Computed values

- BeAs [Cmcm]: r2SCAN density ρ 4.26 g/cm³, decomposition energy (negative if stable) 3 meV/atom, crystal binding energy relative to isolated atoms 3.53 eV per atom
- Rb2BaAu3Sb3 [P63/mcm]: r²SCAN+rVV10 signed spin polarisation of the current (majority +, minority −) 0.0 %, r.m.s. velocity on the Fermi surface 5.77 10⁵ m/s, lowest plasma frequency ω_p along any direction 0.46 eV, resistivity scaling figure of merit ρ_0 × λ 27.6 10⁻¹⁶ Ω m², ρλ along the best axis 18.8 10⁻¹⁶ Ω m², resistivity scaling figure of merit ρ_0 × λ (worst axis) 436.8 10⁻¹⁶ Ω m²
- Li2Sb [Pmmn]: r2SCAN ratio of the second-largest to the largest principal plasma energy 0.33
- Nd2TiO2N2 [Cmce]: r2SCAN volume per atom 13.6 A^3/atom
- B8 BeSe: r2SCAN formation energy per atom -0.37 eV per atom
- LiNd3SiSe4S3 [P63]: r²SCAN, of the electrons alone, at long wavelengths Δn 0.002, real part of the refractive index 2.657
- Y6NiCu5Si6 [P-62m]: PBEsol net magnetic moment μ 0.00 μB per atom
- CaC4O4 [C2/m]: DD-r²SCANH lowest direct band-to-band transition energy minus band gap in DD-r2SCANH 0.07 eV
- Mg2Te3O8 [C2/c]: HSE06 calculated direct band gap 4.96 eV, calculated band gap with SOC 4.90 eV, density ρ 4.84 g/cm³, decomposition energy (negative if stable) -28 meV/atom
- LiI3 [P-62c]: r²SCAN+D4 calculated band-gap energy 0.00 eV
- Na2Pd3S4 [Fmmm]: r²SCAN+rVV10 net magnetic moment μ 0.00 μB per atom
- RaGaBO4 [I-4]: r2SCAN volume per atom 14.3 A^3/atom
- CaRh2B2 [Fddd]: r2SCAN signed spin polarisation of the current (majority +, minority −) 0.0 %, lowest plasma frequency ω_p along any direction 1.81 eV, maximum directional plasma frequency ω_p,max 2.61 eV, resistivity scaling figure of merit ρ_0 × λ 41.9 10⁻¹⁶ Ω m², ρλ along the best axis 33.2 10⁻¹⁶ Ω m², resistivity scaling figure of merit ρ_0 × λ (worst axis) 67.3 10⁻¹⁶ Ω m²
- KBeF3 [Pnma]: r²SCAN+rVV10 volume per atom 13.9 A^3/atom
- trigonal Y2O2S: r2SCAN high-frequency dielectric constant ε_∞ (r2SCAN) 4.72
- BeNiF6 [R-3]: r2SCAN density ρ 4.10 g/cm³, decomposition energy (negative if stable) 66 meV/atom, crystal binding energy relative to isolated atoms 3.95 eV per atom
- LuHf5CoTe2 [Amm2]: r²SCAN+rVV10 volume per atom 20.6 A^3/atom
- BaNi2Si [P63/mmc]: r2SCAN r2SCAN resistivity of a square wire of width 8 nm at 300 K 19.9 μΩ cm
- rhombohedral BaTiO3, gap: G0W0, wavelength: 589, thickness: 500: r²SCAN+rVV10 with independent particles and G0W0's gap polarization anisotropy of the absorption onset 0.03 eV, optical absorption coefficient α at 589 nm 0.00 per μm, IPA optical dielectric constant 4.84, Abbe value 24.9; vs expt.: BaTiO3 (P4mm): electronic permittivity = 5.76 (square of refractive index)
- Ca2SbN3 [C2/m]: HSE06 calculated band-gap energy 2.32 eV
- Ni3GaSnS2 [R-3m]: r2SCAN volume per atom 15.3 A^3/atom
- KAlMo2O8 [P-3m1]: r2SCAN volume per atom 15.6 A^3/atom
- PbSn2GeS4 [R3m]: r2SCAN calculated band-gap energy 0.42 eV
- Pt4Ag4Cd [I4/mmm]: r2SCAN formation energy per atom -0.08 eV per atom
- SbF3 [P212121]: r²SCAN+rVV10 volume per atom 15.4 A^3/atom; vs expt.: SbF3 (Ama2): volume = 16.76 Å³/atom (diffraction)
- KGaS2 [R-3m]: HSE06 calculated band-gap energy 2.54 eV
- PbHfO3 [R3c]: r2SCAN high-frequency dielectric constant ε_∞ (r2SCAN) 5.52
- LaPtSi3 [I4mm]: r2SCAN electron-phonon resistivity at 300 K 21.9 μΩ cm
- KZnSn [P4/nmm]: r2SCAN density ρ 4.20 g/cm³, decomposition energy (negative if stable) 122 meV/atom, crystal binding energy relative to isolated atoms 2.01 eV per atom, electronic density of states at the Fermi level N(E_F) 0.50 per eV per atom
- CdHSI [Pmn21]: rev-vdW-DF2 net magnetic moment μ 0.00 μB per atom
- RaBeCl4 [I41/a], gap: HSE06, wavelength: 589, thickness: 500: r²SCAN+rVV10 with independent particles and HSE06's gap, at 589 nm sub-direct-gap refractive index n(589 nm) 1.75, birefringence at 589 nm (if below the direct band gap) 0.007
- NaLiCd2Sb2 [P3m1]: HSE06 calculated direct band gap 0.50 eV